CuC5NH3I4 (P-1): calculated and measured properties

Volume. Calculations give 19.51 Å³/atom with r2SCAN+rVV10. In the lab it is 20.22 Å³/atom (223 K, diffraction).